According to DFT (r2SCAN), Ru (+1% biaxial strain in the (0001) plane) has a density of states within about 0.2 eV of the Fermi level of 0.740 states/eV per atom and a mean Fermi velocity of 7.166 10⁵ m/s.

At the SCAN level, cubic AuCoMoRu in F-43m (at 2 GPa) (remark: doubtful) shows a density of states within about 0.2 eV of the Fermi level of 0.897 states/eV per atom, a mean Fermi velocity of 2.971 10⁵ m/s, a spin polarisation near the Fermi level of -10.82 % and a largest spin moment on one atom of 1.920 μB.

At the DFT-PBE level, B27 BFe (+2.4% biaxial strain in the (001) plane, other dimensions held) shows a density of states within about 0.2 eV of the Fermi level of 0.839 states/eV per atom, a spin polarisation near the Fermi level of -64.66 %, a largest spin moment on one atom of 1.304 μB and a mean in-plane stress, positive in tension of 13.98 GPa. Experimentally, unstrained BFe (Pnma) has an ordered moment of 1.1 μB (for Fe, 4 K, magnetisation).

According to optB86b-vdW, cubic NaOsS6Sr2 in Fm-3m has a density of states within about 0.2 eV of the Fermi level of 0.897 states/eV per atom.

At the optB86b-vdW level, orthorhombic B4Cr3 in Immm (+4.5% biaxial strain in the (100) plane) shows a density of states within about 0.2 eV of the Fermi level of 0.722 states/eV per atom, an energy relative to the unstrained cell of 61.03 meV/atom and a mean in-plane stress, positive in tension of 25.86 GPa.

At the vdW-DF-cx level, PbSe in Pm-3m (remark: doubtful) shows a density of states within about 0.2 eV of the Fermi level of 0.387 states/eV per atom.

At the DFT (LDA) level, orthorhombic AsBiGaIn in Pmm2 (+2.4% biaxial strain in the (100) plane, other dimensions held) shows a density of states within about 0.2 eV of the Fermi level of 0.168 states/eV per atom.

According to DFT (r2SCAN), TiN in P63/mmc (+2% uniaxial strain along [11-20]) has a density of states within about 0.2 eV of the Fermi level of 0.479 states/eV per atom.